First-principles data

According to r2SCAN meta-GGA, CrRh6Cu intermetallic in No. 123 has a largest local spin moment inside an integration sphere of 2.47 μB.
According to r2SCAN+rVV10, Cu1 S2 Sb1 in No. 62 has an E_form of -0.23 eV atom⁻¹. Experiment gives Cu1 S2 Sb1 (Pnma) a formation enthalpy of -127 kJ/mol (at 298 K, by electromotive force measurements).
At the r2SCAN meta-GGA level, Sr2GaCmO5 in No. 69 shows a Ga–O nearest-neighbor distance of 1.83 Å, a minimum Cm–O interatomic distance of 2.30 Å and a Sr–O nearest-neighbor distance of 2.39 Å.
At the r2SCAN + spin-orbit coupling level, K2CeUO6 (potassium cerium uranium oxide) in No. 225 shows a spin-orbit-induced spin splitting in the valence band of 0.00 meV, a coefficient α of the SOC-induced valence-band spin splitting of 0.00 eV Å, a spin-orbit-induced spin splitting in the conduction band of 0.00 meV and a coefficient α of the linear-in-k spin splitting in the conduction band of 0.00 eV Å.